* CoMnEuAs2 (No. 119), uniaxially strained by +2.4% along [110]: SevenNet-0 (machine-learned potential) atomic volume 17.9 Å3/atom
* SrTiO3 (R3m): PET-OMAD-S (machine-learned potential) atomic volume 11.8 Å3/atom [observed: SrTiO3 (Pm-3m): volume = 11.91 Å³/atom (diffraction)]
* MoSSe (P-6m2): DFT (LDA) atomic volume 18.1 Å3/atom
* Al8Mn4Eu (No. 139): PBE+U atomic volume 15.6 Å3/atom
* ordered Al0.5InGa0.5O3 (No. 146): DFT-PBE atomic volume 11.2 Å3/atom
* B2 ZnAu (No. 221): PET-MAD-S 1.6 (machine-learned potential) atomic volume 15.6 Å3/atom [observed: volume = 15.58 Å³/atom (diffraction)]
* GeSc2S2Te2 (No. 8), at a pressure of 4 GPa: PET-MAD-S 1.6 (machine-learned potential) atomic volume 23.7 Å3/atom
* gallium phosphide (GaP) (No. 166), (11-20) plane strained biaxially by +1%: PBE+D4 atomic volume 20.5 Å3/atom [observed: unstrained GaP (F-43m): volume = 20.24 Å³/atom (diffraction)]
* AlGa2N3 (Cc), -1% uniaxial strain along [100]: DFT-PBEsol atomic volume 11.0 Å3/atom
* Sc3Y2N5 (No. 166): DFT-PBE atomic volume 12.8 Å3/atom
* Au2Hf (No. 139), at a pressure of 4 GPa: MACE-MPA-0 (machine-learned potential) atomic volume 18.2 Å3/atom
* AlAg (No. 187), (0001) plane strained biaxially by +1.6%: DFT-PBE atomic volume 17.3 Å3/atom [observed: unstrained AlAg (R-3m): volume = 17.18 Å³/atom (diffraction)]
* BiAuF4 (No. 65): r2SCAN+D3(BJ) atomic volume 18.6 Å3/atom
* klockmannite copper(II) selenide, (0001) plane strained biaxially by -1.5%: MACE-MPA-0 (machine-learned potential) atomic volume 20.1 Å3/atom [observed: unstrained CuSe (P63/mmc): volume = 19.31 Å³/atom (diffraction)]
* CdCs2F2Cl2 (No. 123): PET-MAD-S 1.6+D3(BJ) (machine-learned potential) atomic volume 27.5 Å3/atom
* ordered Ge0.5Si2.5N4 (No. 6), (001) plane strained biaxially by +0.8%: PET-OMat-S (machine-learned potential) atomic volume 11.1 Å3/atom
* ReTiB (No. 69): MACE-MPA-0 (machine-learned potential) atomic volume 11.9 Å3/atom
* G-phase Ni16Zr6Ge7: DFT-PBE atomic volume 13.6 Å3/atom
* ordered Ba0.5Sr0.5Hf0.5Ti0.5O3 (No. 8), uniaxially strained by +2% along [001]: DFT-PBE atomic volume 13.6 Å3/atom
* mercuric chloride (HgCl2) (No. 137): rev-vdW-DF2 atomic volume 28.0 Å3/atom [observed: HgCl2 (Pnma): volume = 27.37 Å³/atom (diffraction)]
* AlTa (No. 123): DFT-PBE atomic volume 16.7 Å3/atom
* boron nitride (BN) (No. 42), (010) plane strained biaxially by +4.5%: GFN1-xTB (tight binding) atomic volume 10.0 Å3/atom [observed: unstrained BN (F-43m): volume = 5.91 Å³/atom (diffraction)]
* ordered Zr0.5Ti0.5S2 (No. 115): DFT-PBE atomic volume 19.6 Å3/atom
* MgZn3O4 (P3m1), +1.5% biaxial strain in the (0001) plane: DFT-PBE atomic volume 12.5 Å3/atom